{"formula": "alpha-Hg2MoO4", "sg": "#15", "xc": "optB88-vdW", "calculated minimum direct band gap [eV]": 1.707}
{"formula": "Pb6SSe5", "sg": "#12", "case": "at 4 gigapascals", "xc": "PBE", "calculated minimum direct band gap [eV]": 0.211}
{"formula": "2H-AgGaO2", "sg": "#194", "case": "ε_biax = -3.6% in the (0001) plane", "experimental value": "unstrained AgGaO2 (Pna21): band gap 2.19 eV (powder)", "xc": "HSE06@PBE", "calculated minimum direct band gap [eV]": 3.138}
{"formula": "ordered AlP0.25As0.25Sb0.5", "sg": "#156", "xc": "HSE06", "calculated minimum direct band gap [eV]": 0.921}
{"formula": "MgInAlO4", "sg": "#74", "case": "[001] axis strained uniaxially by -2%", "xc": "HSE06@PBE", "calculated minimum direct band gap [eV]": 4.259}
{"formula": "In2PCl", "sg": "#187", "xc": "rev-vdW-DF2", "calculated minimum direct band gap [eV]": 0.548}
{"formula": "LiH2N", "sg": "#138", "xc": "PBE+D3", "calculated minimum direct band gap [eV]": 3.563}
{"formula": "ordered Ba0.5Sr0.5ZrO3", "sg": "#225", "case": "in the BaSrRu2O6 lattice", "xc": "rSCAN", "calculated minimum direct band gap [eV]": 4.093}
{"formula": "ordered CsGeCl1.5Br1.5", "sg": "#99", "case": "in the Cs2Sn2Cl3Br3 lattice", "xc": "HSE06@PBE", "calculated minimum direct band gap [eV]": 1.733}
{"formula": "cubic spinel ZnGa2O4", "xc": "LDA", "calculated minimum direct band gap [eV]": 2.483}
{"formula": "HfO2", "sg": "Pca21", "experimental value": "HfO2 (phase not stated): smallest direct gap 5.9 eV", "xc": "HSE06@PBE", "calculated minimum direct band gap [eV]": 6.554}
{"formula": "Mg2Si", "sg": "#225", "experimental value": "smallest direct gap 2.17 eV (roughly, at 77 K, by reflectivity)", "xc": "r2SCAN", "calculated minimum direct band gap [eV]": 2.482}
{"formula": "Ge2SiN4", "sg": "#6", "case": "[010] axis strained uniaxially by -2%", "xc": "HSE06", "calculated minimum direct band gap [eV]": 4.777}
{"formula": "InGaAlN3", "sg": "Cc", "case": "-1.2% biaxial strain in the (100) plane", "xc": "PBE+D3(BJ)", "calculated minimum direct band gap [eV]": 1.843}
{"formula": "GeSiO4", "sg": "P321", "case": "-0.8% biaxial strain in the (0001) plane", "xc": "HSE06@PBE", "calculated minimum direct band gap [eV]": 5.955}
{"formula": "YAgSTe", "sg": "#25", "case": "ε_biax = -2% in the (001) plane", "xc": "GLLB-SC", "calculated minimum direct band gap [eV]": 1.290}